CeRu3Si2 (P6/mmm): theory against experiment

### Band gap
| source | value | notes |
|---|---|---|
| experiment | 0 eV | a metal, no gap |
| PBE | 0.00 eV | calculated |
| r2SCAN | 0.00 eV | calculated |